Simulation summary

Compound	Symmetry	System	Method	Remark	Result	lab value
cubic ZrO2	Fm-3m	-	BLYP	without LO-TO splitting	ω_max(Γ) 538 cm⁻¹	ZrO2 (monoclinic, P21/c): highest zone-centre phonon = 757 cm⁻¹ (highest Raman-active mode, Raman spectroscopy)
titanium aluminium carbide 312 (Ti3AlC2)	No. 194	-	rVV10	-	lattice constant a 3.091 Å; unit-cell parameter c 18.676 Å	a = 3.079, c = 18.589 Å (polycrystal, Rietveld refinement)
AlB2-type titanium diboride	No. 191	-	MS2	-	shear modulus (isotropic average) 277 GPa; isotropic modulus of elasticity E 616 GPa; Poisson's ratio (polycrystalline average) 0.113; elastic constant C11 700 GPa; elastic constant C12 67.1 GPa; elastic constant C13 104 GPa	shear modulus = 241 GPa (ceramic, ultrasonic velocity), Young's modulus = 540 GPa (ceramic, hot pressed), Poisson's ratio = 0.111 (single crystal, 300 K, rectangular parallelepiped resonance), C11 = 690 GPa (single crystal), C12 = 48.98 GPa (single crystal, 300 K), C13 = 99 GPa (hexagonal)
Ti2SnC MAX phase	P63/mmc	-	GGA-PBEsol	-	bulk modulus B 149 GPa	bulk modulus = 152 GPa (211 MAX phase, hexagonal, powder, 300 K, high-pressure synchrotron XRD in DAC)
GeNa2S4Sr	No. 161	-	vdW-DF-cx	-	lattice constant a 23.540 Å; unit-cell parameter c 6.926 Å	a = 23.543, c = 6.946 Å (296 K, diffraction)
Heusler GaHfPd2	-	-	GGA-PBEsol	-	net magnetization 0.0 Bohr magnetons per atom	-
EuMg2Sb2	No. 164	-	r2SCAN0	-	local spin moment on Eu 6.99 Bohr magnetons	-
tin hexaselenohypodiphosphate (Sn2P2Se6)	No. 14	lattice parameters and atomic positions from r2SCAN+rVV10	CAM-B3LYP	-	calculated Eg (direct) 4.42 eV	band gap = 1.73 eV (single crystal)